crystal, symmetry, system, theory, remark, result, observed
Cs2FeH4, I4/mmm, -, HSE12s, -, highest spin moment of any atom 3.452 μB, -
Ba2NiF6, P-3m1, "(10-10) slab, film thickness 9.9 Å", r2SCAN+rVV10, -, highest spin moment of any atom 1.740 μB, -
SrNb2V2O11, Cm, "Hf substituting for vanadium (Hf_V) (site 1 of 2), site fraction 1/4", HSE06 hybrid DFT, doubtful: two programs disagree under PBEsol, highest spin moment of any atom 0.817 μB, -
Ag2Cr3TaS8, P2/m, -, r2SCAN meta-GGA, not the ground state, highest spin moment of any atom 2.874 μB, -
VOF, P41212, "(100) surface, 9.2 Å film", HISS, -, highest spin moment of any atom 1.648 μB, -
scheelite-type GdVO4, -, "(001) slab, film thickness 11.3 Å", r2SCAN meta-GGA, -, highest spin moment of any atom 6.935 μB, -
NaMoF6, Fm-3m, "(001) slab, film thickness 8.4 Å", HSE03, -, highest spin moment of any atom 0.592 μB, -
orthorhombic perovskite ScAlO3, -, "C substituting for O (CO) (site 1 of 2), 8.33% C substitution", DFT (PBEsol), doubtful: two programs disagree under PBEsol, highest spin moment of any atom 0.997 μB, -
Li2MnSnSe4, I-4, -, DFT-LDA, -, highest spin moment of any atom 4.043 μB, -
Mg2MnCl6, -, isolated sheet, PBEsol+SOC, -, highest spin moment of any atom 4.440 μB; magnitude of the largest atomic orbital magnetic moment 0.003 μB, -
AcTlI, -, "neutral antisite Tl on the I sublattice (TlI) in a sheet, 24-atom supercell", BEEF-vdW, "doubtful: differences from other cells or methods may come from unequal k-meshes, smearings or other settings", highest spin moment of any atom 0.304 μB, -
NbMoCo4, P-3m1, "(10-10) slab, film thickness 8.1 Å", r2SCAN meta-GGA, doubtful, highest spin moment of any atom 1.737 μB, -
Y2MnSeS3, R-3m, -, r2SCAN meta-GGA, -, highest spin moment of any atom 4.374 μB, -
MoVSe4, P-3m1, -, HSE06+D3(BJ), -, highest spin moment of any atom 1.347 μB, -
LiCrBr4, P2/m, "sheet, 3 layers", PBEsol+SOC, -, highest spin moment of any atom 2.934 μB; magnitude of the largest atomic orbital magnetic moment 0.030 μB, -
ilmenite-type NaMnCl3, -, -, HSE03, -, highest spin moment of any atom 4.626 μB, -
Cs3RbRhO4, Cm, -, r2SCAN meta-GGA, -, highest spin moment of any atom 1.625 μB; median energy of optical excitations 6.052 eV; enthalpy of mixing ΔH_mix from the C2/m end members Cs4RhO4 and Rb4RhO4 1.649 meV per atom, -
Ba2PrSbO6, R-3, -, DFT (PBEsol), -, highest spin moment of any atom 1.772 μB, -
GaAl7N8, Amm2, "neutral missing Al atom (VAl) (site 3 of 5), 48-atom supercell", TASK, -, highest spin moment of any atom 0.344 μB, -
UGeO4, I41/a, -, LDA (VWN), -, highest spin moment of any atom 1.706 μB, -
FePbO3, R-3, -, HSE03, "doubtful: the run may have ended in a false, metastable or unconverged electronic or spin state", highest spin moment of any atom 2.106 μB, "FePbO3 (charge-ordered orthorhombic perovskite superstructure, Cmcm): ordered moment 3.8 μB (for Fe, 2 K, neutron powder diffraction)"
CaMnOS, Cmc21, "(100) surface, 7.5 Å film", HSE06 hybrid DFT, not the ground state, highest spin moment of any atom 4.208 μB, -
KHBr2, P63/mmc, "neutral missing Br atom (VBr), 32-atom supercell", r2SCAN meta-GGA, doubtful: two programs disagree under PBEsol, highest spin moment of any atom 0.604 μB, -
Cs2SrMnBr6, P-3m1, "(10-10) slab, film thickness 20.0 Å", HSE06 hybrid DFT, -, highest spin moment of any atom 4.674 μB, -